- CdPb3S4 (R-3m, rhombohedral): LDA mean electron mass 0.15 m_e
- LaLuAl2O6 (R32), +1% uniaxial strain along [0001]: HSE06@PBE theoretical band gap 7.18 eV
- ZnCd2SSe2 (I-4m2, tetragonal): Stillinger-Weber (force field) bulk modulus 60 GPa
- WP (Fm-3m, cubic), P = 2.5 GPa: GGA-PBEsol theoretical band gap 0.00 eV; vs experimental value: WP (Pnma) at ambient pressure: band gap = 0 eV (a metal, no gap)